DFT results

Formula, Symmetry, Functional, Remark, Result, measured
Pd1 Se3 Si1, "C2/m, monoclinic", r²SCAN+rVV10, -, volume 23.9 Å³ per atom, -
B1 Pt3 Sr1 Zn1, "P6/mmm, hexagonal", r²SCAN, "metallic, and in good metals electrons carry most of the heat", ratio of bulk modulus to shear modulus 2.24; vl 4.36 km/s; transverse speed of sound 2.31 km/s; vm 2.58 km/s; TD 302 K; minimum lattice thermal conductivity κ_min 0.77 W/mK, -
Co1 O6 Te1 Ti1, "P-31c, trigonal", r²SCAN+U, -, antiferromagnetic ordering temperature 14 K; magnetic transition temperature (MFA) 17 K; asymptotic Curie temperature -16 K; total magnon bandwidth W_mag 3.1 meV; highest magnon speed 2.0 km/s; slowest spin-wave velocity vsw 1.6 km/s, -
Ba1 Mg2 Si2, "I4/mmm, tetragonal", r²SCAN, -, electric field gradient (EFG) Vzz at barium nuclei 7.91 ×10²¹ V/m²; electric field gradient asymmetry η at the barium nucleus 0.00; absolute value of eQV_zz/h at the barium nucleus 45.2 MHz; max. NQR freq. (Ba) 22.6 MHz; electric field gradient (EFG) Vzz at magnesium nuclei -0.27 ×10²¹ V/m²; electric field gradient asymmetry η at the magnesium nucleus 0.00, -
Fe1 Hf2 Zn1, "P4/mmm, tetragonal", r²SCAN, -, minimum hafnium–iron bond distance d_min 2.80 angstrom; minimum hafnium–zinc bond distance d_min 2.80 angstrom, -
Mg1 Pt2 Sr1 Ti1, "I-4m2, tetragonal", r²SCAN, -, 400–700 nm absorption cross section per volume of a sphere in water in the small-particle limit 17 μm²/μm³; 700–1350 nm absorption cross section per volume of a sphere in water in the small-particle limit 6.7 μm²/μm³, -
FrRbVS3, C2/m, r²SCAN+rVV10, -, formation enthalpy -1.39 eV/atom, -
B2 Cs2 O13 S3, "P21/c, monoclinic", r²SCAN, -, electron effective mass me* along the b direction 0.55 mₑ; electron m* at 20° relative to the c axis 0.56 mₑ; conduction-band effective mass at 11° from [101] 0.59 mₑ, -
Ba1 Ga2 O3 S1, "Imm2, orthorhombic", r²SCAN, -, elastic shear modulus 35.6 GPa; elastic modulus (E) 91.4 GPa; negative ratio of transverse to axial strain 0.28; density 4.85 g/cc; bulk modulus B 69.5 GPa; elastic anisotropy (universal index) 0.23, -
ordered Mg0.5Zn0.5Te, "R3m, rhombohedral", r²SCAN+rVV10, -, splitting of the top two valence bands 0.00 eV, -
Hf3RhPd2Al3, P-62m, r²SCAN, -, elastic shear modulus 37.2 GPa; elastic modulus (E) 103 GPa; negative ratio of transverse to axial strain 0.39; density 10 g/cc; bulk modulus B 157 GPa; elastic anisotropy (universal index) 2.8, -
KAgF3, Pnma, r²SCAN, -, largest sphere-integrated spin magnetisation 0.46 μB; mean spin splitting ⟨ΔEs⟩ of the filled bands (topmost 1 eV) 0.003 eV; mean spin-splitting energy over the first 1 eV of the unoccupied bands 0.00 eV; energy by which the best altermagnetic configuration is favored over the best non-altermagnetic one 1.7 meV per magnetic atom, "ordered moment = 0.47 μB (orthorhombic distorted perovskite, for Ag, 2 K, powder neutron diffraction)"